Computed values

Cu3AsS4 (Pmn2_1) (+1.5% biaxial strain in the (001) plane) was studied in GGA-PBE, where its volume equals 19.1 Å³/atom. As measured, unstrained Cu3AsS4 (Pmn21) has a volume of 18.46 Å³/atom (diffraction). InGaAlAs3 (P3m1) was studied in MACE-MPA-0 (machine-learned potential), where its volume equals 25.6 Å³/atom. Within r²SCAN, HfGeO4 (hafnium germanate) (I4_1md) is found to have a volume of 11.0 Å³/atom. Experimentally, HfGeO4 (I41/a) has a volume of 10.34 Å³/atom (diffraction). Dy6Mn23Ge (Fm-3m) was studied in GGA-PBE, where its volume equals 15.5 Å³/atom. Within GFN1-xTB (tight binding), BN (boron nitride) (P-6m2) is found to have a volume of 9.2 Å³/atom. Measurements on BN (F-43m) find a volume of 5.91 Å³/atom (diffraction). Within GGA-PBE, ZnGeTe2 (R-3m) is found to have a volume of 25.5 Å³/atom. ZrSiC2 (P6_3mc) was studied in GGA-PBE, where its volume equals 13.4 Å³/atom. Within LDA, wurtzite ZnO (P63mc) is found to have a volume of 11.5 Å³/atom. In experiments on it, the volume is 11.90 Å³/atom (298 K, diffraction). Li (Im-3m) was studied in SevenNet-0 (machine-learned potential), where its volume equals 20.1 Å³/atom. In the lab, it shows a volume of 21.61 Å³/atom (293 K, diffraction). HfTiN2 (P4/mmm) was studied in LDA, where its volume equals 10.2 Å³/atom. Within PBE+D3(BJ), ScB5N6 (Amm2) is found to have a volume of 10.0 Å³/atom. Mg2Zn3O5 (Imm2) (+1% biaxial strain in the (001) plane) was studied in GGA-PBEsol, where its volume equals 11.9 Å³/atom. Within GGA-PBE, FeAs2P2 (C2/c) is found to have a volume of 16.7 Å³/atom. In3GaP4 (Amm2) was studied in GGA-PBE, where its volume equals 25.4 Å³/atom. Within PBEsol+D3, Hg2SSe (P-4m2) (-0.5% biaxial strain in the (001) plane) is found to have a volume of 25.8 Å³/atom. Y2ScAlN4 (Pmm2) was studied in GGA-PBE, where its volume equals 14.5 Å³/atom.